We ran r²SCAN on Zr4RhP in P4/mcc and found that its V/N is 19.2 Å³ per atom.
When AcTeBr in P4/nmm is calculated with r2SCAN+rVV10, the V/N is 33.0 Å³ per atom.
We ran r²SCAN on La2Ni2Te in P-6m2 and found that its V/N is 25.3 Å³ per atom.
When CsSbS₂ in C2/c is calculated with r²SCAN, the V/N is 37.2 Å³ per atom. In experiments on CsSbS2 (P21/c), the volume is 32.64 Å³/atom (diffraction).
We ran r²SCAN on SrPd2Si2 in I4/mmm and found that its V/N is 18.6 Å³ per atom.
We ran HSE on CsBi3O4I2 in Amm2 and found that its V/N is 25.8 Å³ per atom.
When Cd₂ZnTeO₆ in I4₁/acd is calculated with r2SCAN+rVV10, the V/N is 12.5 Å³ per atom.
We ran r²SCAN on LiMgHgIn intermetallic in F4̄3m and found that its V/N is 20.0 Å³ per atom.
We ran r²SCAN on the lutetium platinum silicide LuPtSi in Pnma and found that its V/N is 17.7 Å³ per atom.
We ran r²SCAN on Zr₂NH in P3m1 and found that its V/N is 12.5 Å³ per atom.
We ran HSE06+D3 on zirconium(II) chloride in P6̄m2 and found that its V/N is 21.8 Å³ per atom. In experiments on ZrCl2 (R3m), the volume is 21.33 Å³/atom (diffraction).
We ran r²SCAN on the strontium tin nitride SrSnN₂ in R3̄m and found that its V/N is 14.5 Å³ per atom.
When Na₉Li₁₆Lu₆Ir₅ intermetallic in P4mm is calculated with r²SCAN, the V/N is 23.9 Å³ per atom.
When ScRh₄Ir intermetallic in C2/m is calculated with GGA-PBEsol, the V/N is 14.2 Å³ per atom.
When the cesium tantalum tungsten oxide CsTaWO₆ in Cm is calculated with r²SCAN, the V/N is 16.1 Å³ per atom.
When Ac3IrPt2Sn3 in P-62m is calculated with r²SCAN, the V/N is 25.4 Å³ per atom.
We ran optB86b-vdW on SnIBr in Pnma and found that its V/N is 33.6 Å³ per atom.
We ran r²SCAN on ZrBeSi in I41md and found that its V/N is 14.6 Å³ per atom.
When beta-plumbous oxide in Pbcm is calculated with r²SCAN, the V/N is 20.5 Å³ per atom. Measurements on it find a volume of 19.22 Å³/atom (diffraction).
We ran r²SCAN on TiFe3 in Fm-3m and found that its V/N is 12.4 Å³ per atom.
When CdI2-type nickel ditelluride is calculated with r2SCAN+rVV10, the V/N is 22.6 Å³ per atom. In experiments on it, the volume is 22.94 Å³/atom (diffraction).
We ran r2SCAN+rVV10 on AgNO2 in Imm2 and found that its V/N is 12.8 Å³ per atom. In experiments on AgNO2 (Imm2), the volume is 14.10 Å³/atom (diffraction).
When SiO(SO₄) in C2/c is calculated with r2SCAN+rVV10, the V/N is 10.0 Å³ per atom.
When Li₅MgAlSn intermetallic in R3m is calculated with r²SCAN, the V/N is 18.0 Å³ per atom.
We ran r²SCAN on TiRh₆Ir₃ intermetallic in C2/m and found that its V/N is 14.0 Å³ per atom.
We ran HSE on rock-salt yttrium(III) nitride and found that its V/N is 14.6 Å³ per atom. In experiments on it, the volume is 14.65 Å³/atom (diffraction).
When AuSiP in P6₃mc is calculated with HSE, the V/N is 20.4 Å³ per atom.
When Li6BaPd in Imm2 is calculated with r²SCAN, the V/N is 24.9 Å³ per atom.
When the zirconium hydride Zr₄H₁₅ in I4̄3d is calculated with r²SCAN, the V/N is 6.9 Å³ per atom.
We ran optB86b-vdW on TiGeTe in P4/nmm and found that its V/N is 19.3 Å³ per atom.
When CaZnPb intermetallic in P6₃mc is calculated with r²SCAN, the V/N is 24.8 Å³ per atom.
We ran r²SCAN on LiYF4 in P4/nbm and found that its V/N is 11.7 Å³ per atom. Experiment gives LiYF4 (I41/a) a volume of 11.93 Å³/atom (diffraction).